DFT results

Q: What does r2SCAN+U+rVV10 give for Mg2Mn2AsBr5 (space group R-3m)?
A: The magnetic moment per atom is 0.00 μ_B/atom.

Q: What does r2SCANh give for Na8Li3Au5O8 (space group Pm)?
A: The magnetic moment per atom is 0.00 μ_B/atom.

In experiments on BaFeO3 (cubic perovskite, Pm-3m), the saturation moment per atom is 0.7 μB (powder, in a saturating field, magnetisation).
Task: estimate the PBE+U result for rhombohedral BaFeO₃ (space group #160).
Answer: magnetic moment per atom 0.30 μ_B/atom

Q: What does HSE give for HfO(OH)Cl (space group C2/m)?
A: The calculated electronic band gap is 6.14 eV.

Experiment gives CsF (Fm-3m) a volume of 27.11 Å³/atom (diffraction).
Task: estimate the r2SCAN0 result for rock salt CsF (space group #225).
Answer: cell volume per atom 26.8 A^3/atom

Q: What does r²SCAN give for tetragonal Gd₂MgGe₂ (space group #127) (element: H)?
A: The mean binding energy of hydrogen in the interstices is 0.50 eV/atom, the relative volume change on filling with hydrogen is -1.2 %, the moles of H atoms taken up per mole of host formula units is 0.5, the energy of the H-filled structure relative to competing phases is -15 meV per atom and the magnitude of ΔV per incorporated H atom is 2.7 Å^3.

Task: estimate the GGA-PBEsol result for orthorhombic SmBiPo (space group #62).
Answer: Hubbard-I f-to-conduction-band excitation energy 6.4 eV

As measured, Ga2Te3 (sphalerite, F-43m) has a density of 5.75 g/cm³.
Q: What does HSEsol give for Ga2Te3 (space group Cc)?
A: The calculated Eg^dir is 1.49 eV, the calculated density is 5.66 g/cm^3 and the formation energy ΔEcp relative to the most competing phases is -2 meV per atom.

Q: What does HSE give for tetragonal U₃Sb₂N₂ (space group #139)?
A: The magnetic moment per atom is 0.88 μ_B/atom.

Q: What does GGA-PBE give for monoclinic Sc₃NiSi₃ (space group #12)?
A: The cell volume per atom is 16.8 A^3/atom.

Q: What does r²SCAN give for MnFeNi6 (space group P4/mmm)?
A: The max. atomic moment is 3.57 μ_B, the saturation magnetic polarisation Js is 1.44 T, the absolute value of the spin polarization at EF is 31 % and the ferromagnetic stabilization energy relative to the lowest competing magnetic order is 63 meV per magnetic atom.

Q: What does r²SCAN give for tetragonal NbV₂O₆ (space group #136)?
A: The cell volume per atom is 10.5 A^3/atom.